Simulation summary

Calculations on VCo2Sn (Fm-3m) with DFT-LDA yield a magnetic moment of 0.64 μB per atom. As measured, VCo2Sn (Fm-3m) has a saturation moment per atom of 0.302 μB (L2_1 Heusler).

Calculations on HfW (P4/mmm) with WC yield a density of states within about 0.2 eV of the Fermi level of 1.040 states/eV per atom and a mean Fermi velocity of 4.764 10⁵ m/s.

Calculations on hexagonal ScY (P6̄m2, No. 187) with DFT-LDA yield a volume of 26.1 Å³ per atom.

Calculations on trigonal WRu₂ (P3̄m1, No. 164) with DFT-LDA yield a density of states within about 0.2 eV of the Fermi level of 0.908 states/eV per atom and a mean Fermi velocity of 3.915 10⁵ m/s.

With r²SCAN, we obtain for CaCo2O4 (Cmcm) a density of 5.548 g/cm³, a mean distance to the nearest neighbour of 1.962 Å, a lattice constant a of 2.923 Å, a lattice constant b of 9.433 Å, a lattice constant c of 9.634 Å and a shortest distance from Co to another atom of 1.888 Å.

Calculations on monoclinic TiMoN (P2₁/c, No. 14) with PET-OMAD-S (machine-learned potential) yield a bulk modulus of 214 GPa.

With GGA-PBEsol, we obtain for hexagonal Ti₃AlC₂ (titanium aluminium carbide 312) (P6₃/mmc, No. 194) (-1% biaxial strain parallel to (0001)) a lattice constant a of 3.021 Å, a lattice constant c of 18.60 Å, a density of 4.398 g/cm³, a mean distance to the nearest neighbour of 2.207 Å, a shortest distance from C to its first shell of neighbours of 2.051 Å and a longest distance from C to its first shell of neighbours of 2.166 Å. When unstrained Ti3AlC2 (312 MAX phase, P63/mmc) is measured, the density is 4.2 g/cm³. When unstrained Ti3AlC2 (P63/mmc) is measured, a = 3.079, c = 18.589 Å (polycrystal, Rietveld refinement).

Calculations on monoclinic Y₃InGa₃AlN₈ (Pm, No. 6) (uniaxial strain ε = +3% along [001]) with GGA-PBE yield an electron effective mass of 0.23 electron masses.

With WC, we obtain for trigonal InGaAsSb (P3m1, No. 156) (+4.5% shear deformation between [0001] and [11̄00]) (remark: doubtful: the gap is so narrow that the bands may be crossed or inverted) a theoretical band gap of 0.04 eV.

With GW (G0W0 from PBEsol), we obtain for anatase-type zirconium oxide a theoretical band gap of 5.80 eV. Experiment gives ZrO2 (phase not stated) a band gap of 5.8 eV (gate oxide).

With PET-OMAD-S (machine-learned potential), we obtain for orthorhombic Hf₂Zr₂CN₃ (Imm2, No. 44) (+2% biaxial strain parallel to (010)) a volume of 12.2 Å³ per atom.

Calculations on orthorhombic In₂Te₃ (diindium tritelluride) (Imm2, No. 44) (uniaxial strain ε = +2% along [001]) with PBE+D3(BJ) yield a volume of 35.8 Å³ per atom. In the lab, unstrained In2Te3 (F-43m) shows a volume of 35.18 Å³/atom (diffraction).